DFT results

[MS2] orthorhombic BaZn₂AlGe (Imm2): near-Fermi-level density of states (DOS, window half-width ≈ 0.2 eV) = 0.271 states/eV per atom
[SevenNet-0 (machine-learned potential)] hexagonal BaRh₃Sn₂ (P6/mmm): mean atomic volume = 21.5 A^3/atom
[r2SCAN meta-GGA] tetragonal CuAuSn (I4/mmm), +4.5% strain along the [110] axis, no transverse cell relaxation: wavenumber of the lowest-lying optical phonon at the Brillouin zone centre (negative if imaginary) = -27.50 1/cm
[DFT-LDA] antiperovskite Ca₃SnO (Pm3̄m), biaxially strained by +2.25% in the (110) plane: mean atomic volume = 21.6 A^3/atom; vs experimental value: unstrained Ca3SnO (Pm-3m): volume = 22.59 Å³/atom (diffraction)
[HSEsol+SOC] Ta3NbN2 (P3m1): near-Fermi-level density of states (DOS, window half-width ≈ 0.2 eV) = 0.331 states/eV per atom
[optB88-vdW] cubic Mg₂GeO₄ (Fd3̄m), 6 GPa: mean atomic volume = 10.1 A^3/atom; vs experimental value: Mg2GeO4 (Fd-3m) at ambient pressure: volume = 10.01 Å³/atom (diffraction)
[r2SCAN meta-GGA] tetragonal La₂GeMoO₈ (I4̄), biaxially strained by +0.8% in the (001) plane (remark: without LO-TO splitting): highest Γ-point phonon frequency = 896 1/cm
[DFT (PBEsol)] ScNiC2 (Amm2) (remark: without LO-TO splitting): highest Γ-point phonon frequency = 1383 1/cm
[rVV10] monoclinic VMoNbS₆ (Cm), biaxially strained by -1% in the (001) plane (remark: without LO-TO splitting): highest Γ-point phonon frequency = 403 1/cm
[PET-MAD-S 1.6 (machine-learned potential)] Ga6AlN7 (R3m): compression modulus = 192 GPa
[r2SCAN meta-GGA] monoclinic MgV₂O₆ (C2/m) (remark: without LO-TO splitting): highest Γ-point phonon frequency = 1015 1/cm; vs experimental value: highest zone-centre phonon = 925 cm⁻¹ (powder, Raman)
[r2SCAN meta-GGA] rhombohedral RbLaIn₂I₆ (R3): density = 4.019 g/cc, average nearest-neighbor distance ⟨d_NN⟩ = 3.282 Å, unit-cell edge length a = 8.759 Å, cell length c = 22.68 Å, mean La-site bond distance (CN = 6) = 3.191 Å
[DFT (PBEsol)] trigonal AuCuCoSn (P3m1), 15 GPa: mean atomic volume = 15.1 A^3/atom
[r2SCAN meta-GGA] rhombohedral In₅GaNP₄As (R3): mean atomic volume = 23.2 A^3/atom
[r2SCAN+SOC] SrPtSi2 (R-3m): calculated band gap = 0.00 eV
[DFT (PBEsol)] cubic Hf₂RuCu (Fm3̄m), +1.6% strain along the [110] axis, no transverse cell relaxation (remark: without LO-TO splitting): highest Γ-point phonon frequency = 160 1/cm